Y2O2Se (#164) by PET-MAD-S 1.6 (machine-learned potential) → lattice thermal conductivity (κxx + κyy + κzz)/3 at 300 K 13.06 W/m-K, κL perpendicular to c at 300 K 13.67 W/m-K, lattice contribution to the c-axis thermal conductivity at 300 K 11.83 W/m-K, orientation-averaged phonon thermal conductivity at 300 K for isotopically pure material 13.58 W/m-K
rock-salt MgSe by PET-OMAD-S+D3(BJ) (machine-learned potential) → lattice thermal conductivity (κxx + κyy + κzz)/3 at 300 K 14.20 W/m-K, orientation-averaged phonon thermal conductivity at 300 K for isotopically pure material 14.80 W/m-K
double perovskite Ba2ScNbO6 (#225), at 8 GPa by PET-OMat-S (machine-learned potential) → lattice thermal conductivity (κxx + κyy + κzz)/3 at 300 K 7.506 W/m-K, orientation-averaged phonon thermal conductivity at 300 K for isotopically pure material 7.528 W/m-K
BaTa2O6 (#162), +0.8% biaxial strain in the (0001) plane by PET-OMat-S (machine-learned potential) → lattice thermal conductivity (κxx + κyy + κzz)/3 at 300 K 3.059 W/m-K, κL perpendicular to c at 300 K 3.758 W/m-K, lattice contribution to the c-axis thermal conductivity at 300 K 1.660 W/m-K, orientation-averaged phonon thermal conductivity at 300 K for isotopically pure material 3.062 W/m-K
Be4Se3O (#215) by PET-OMat-S (machine-learned potential) → lattice thermal conductivity (κxx + κyy + κzz)/3 at 300 K 27.85 W/m-K, orientation-averaged phonon thermal conductivity at 300 K for isotopically pure material 30.85 W/m-K
wurtzite AlAs, at 1 GPa by PET-OMat-S+D3(BJ) (machine-learned potential) → lattice thermal conductivity (κxx + κyy + κzz)/3 at 300 K 62.29 W/m-K, κL perpendicular to c at 300 K 60.84 W/m-K, lattice contribution to the c-axis thermal conductivity at 300 K 65.19 W/m-K, orientation-averaged phonon thermal conductivity at 300 K for isotopically pure material 62.29 W/m-K [experimental value: AlAs (F-43m) at ambient pressure: thermal conductivity = 84 W/(m K) (bulk, approximate value); AlAs (zincblende, F-43m) at ambient pressure: thermal conductivity = 0.91 W/(cm K), or 91 W/(m K) (300 K), thermal conductivity = 91 W/(m K) (298 K)]
NaCl-type MgTe by r2SCAN (remark: doubtful: two programs disagree under PBEsol) → lattice thermal conductivity (κxx + κyy + κzz)/3 at 300 K 5.102 W/m-K, orientation-averaged phonon thermal conductivity at 300 K for isotopically pure material 5.189 W/m-K
Mg5ZnO6 (#164), at 10 GPa by PET-MAD-S 1.6+D3(BJ) (machine-learned potential) → lattice thermal conductivity (κxx + κyy + κzz)/3 at 300 K 26.93 W/m-K, κL perpendicular to c at 300 K 31.79 W/m-K, lattice contribution to the c-axis thermal conductivity at 300 K 17.23 W/m-K, orientation-averaged phonon thermal conductivity at 300 K for isotopically pure material 29.79 W/m-K
GaBN2 (Pmc21) by PET-MAD-S 1.6 (machine-learned potential) → lattice thermal conductivity (κxx + κyy + κzz)/3 at 300 K 69.86 W/m-K, orientation-averaged phonon thermal conductivity at 300 K for isotopically pure material 75.15 W/m-K
Ta2O5 (Pmmn), +1% uniaxial strain along [001] by r2SCAN → lattice thermal conductivity (κxx + κyy + κzz)/3 at 300 K 13.08 W/m-K, orientation-averaged phonon thermal conductivity at 300 K for isotopically pure material 13.08 W/m-K [experimental value: Ta2O5 (phase not stated): thermal conductivity = 0.12 W/(m K) (cross-plane, 0.5-2.0 um sputtered film on silicon)]
HfSn3O8 (Pmmm) by PET-OMat-S (machine-learned potential) → lattice thermal conductivity (κxx + κyy + κzz)/3 at 300 K 23.76 W/m-K, orientation-averaged phonon thermal conductivity at 300 K for isotopically pure material 24.47 W/m-K
InGa5As6 (#115) by PET-MAD-S 1.6 (machine-learned potential) → lattice thermal conductivity (κxx + κyy + κzz)/3 at 300 K 20.50 W/m-K, κL perpendicular to c at 300 K 23.48 W/m-K, lattice contribution to the c-axis thermal conductivity at 300 K 14.55 W/m-K, orientation-averaged phonon thermal conductivity at 300 K for isotopically pure material 20.79 W/m-K
Sr2SeTe (#123) by PET-OMat-S (machine-learned potential) → lattice thermal conductivity (κxx + κyy + κzz)/3 at 300 K 3.978 W/m-K, κL perpendicular to c at 300 K 4.189 W/m-K, lattice contribution to the c-axis thermal conductivity at 300 K 3.555 W/m-K, orientation-averaged phonon thermal conductivity at 300 K for isotopically pure material 4.048 W/m-K
MgZn2O3 (#119), at 8 GPa by r2SCAN → lattice thermal conductivity (κxx + κyy + κzz)/3 at 300 K 33.79 W/m-K, κL perpendicular to c at 300 K 37.57 W/m-K, orientation-averaged phonon thermal conductivity at 300 K for isotopically pure material 36.77 W/m-K
GeSi5N8 (F-43m) by PET-OMAD-S (machine-learned potential) → lattice thermal conductivity (κxx + κyy + κzz)/3 at 300 K 80.12 W/m-K, orientation-averaged phonon thermal conductivity at 300 K for isotopically pure material 86.18 W/m-K
wurtzite MgS (P63mc) by r2SCAN → lattice thermal conductivity (κxx + κyy + κzz)/3 at 300 K 40.52 W/m-K, κL perpendicular to c at 300 K 40.10 W/m-K, lattice contribution to the c-axis thermal conductivity at 300 K 41.35 W/m-K, orientation-averaged phonon thermal conductivity at 300 K for isotopically pure material 43.00 W/m-K
TiSi3O8 (#12) by r2SCAN (remark: doubtful) → lattice thermal conductivity (κxx + κyy + κzz)/3 at 300 K 21.87 W/m-K, orientation-averaged phonon thermal conductivity at 300 K for isotopically pure material 22.08 W/m-K
BeZnTe2 (#160) by PET-OMAD-S (machine-learned potential) → lattice thermal conductivity (κxx + κyy + κzz)/3 at 300 K 21.37 W/m-K, κL perpendicular to c at 300 K 23.06 W/m-K, lattice contribution to the c-axis thermal conductivity at 300 K 17.98 W/m-K, orientation-averaged phonon thermal conductivity at 300 K for isotopically pure material 23.43 W/m-K
trigonal Se (P3121), at 4 GPa by PET-MAD-S 1.6+D3(BJ) (machine-learned potential) → lattice thermal conductivity (κxx + κyy + κzz)/3 at 300 K 4.575 W/m-K, κL perpendicular to c at 300 K 2.979 W/m-K, lattice contribution to the c-axis thermal conductivity at 300 K 7.767 W/m-K, orientation-averaged phonon thermal conductivity at 300 K for isotopically pure material 4.675 W/m-K [experimental value: Se (P3121) at ambient pressure: thermal conductivity = 2.04 W/(m K) (300 K), thermal conductivity = 1.3 W/(m K) (in the basal plane, 300 K, compiled reference value), thermal conductivity = 4.52 W/(m K) (along c, 300 K, compiled reference value)]
InAlPAs (#160), +1% biaxial strain in the (0001) plane by PET-MAD-S 1.6 (machine-learned potential) → lattice thermal conductivity (κxx + κyy + κzz)/3 at 300 K 32.27 W/m-K, κL perpendicular to c at 300 K 33.93 W/m-K, lattice contribution to the c-axis thermal conductivity at 300 K 28.94 W/m-K, orientation-averaged phonon thermal conductivity at 300 K for isotopically pure material 32.33 W/m-K
SiTe2 (#122), -1.6% uniaxial strain along [001] by PET-OMat-S (machine-learned potential) → lattice thermal conductivity (κxx + κyy + κzz)/3 at 300 K 1.820 W/m-K, κL perpendicular to c at 300 K 1.812 W/m-K, lattice contribution to the c-axis thermal conductivity at 300 K 1.836 W/m-K, orientation-averaged phonon thermal conductivity at 300 K for isotopically pure material 1.864 W/m-K
strontiofluorite (SrF2) by PET-MAD-S 1.6 (machine-learned potential) → lattice thermal conductivity (κxx + κyy + κzz)/3 at 300 K 8.907 W/m-K, orientation-averaged phonon thermal conductivity at 300 K for isotopically pure material 8.920 W/m-K [experimental value: thermal conductivity = 10.5 W/(m K) (260 K)]
Sc2InAlN4 (#166), +0.75% biaxial strain in the (0001) plane by PET-OMAD-S (machine-learned potential) → lattice thermal conductivity (κxx + κyy + κzz)/3 at 300 K 7.734 W/m-K, κL perpendicular to c at 300 K 9.072 W/m-K, lattice contribution to the c-axis thermal conductivity at 300 K 5.059 W/m-K, orientation-averaged phonon thermal conductivity at 300 K for isotopically pure material 7.739 W/m-K
RbLiZnSe2 (#119) by r2SCAN → lattice thermal conductivity (κxx + κyy + κzz)/3 at 300 K 2.266 W/m-K, κL perpendicular to c at 300 K 2.882 W/m-K, lattice contribution to the c-axis thermal conductivity at 300 K 1.033 W/m-K, orientation-averaged phonon thermal conductivity at 300 K for isotopically pure material 2.332 W/m-K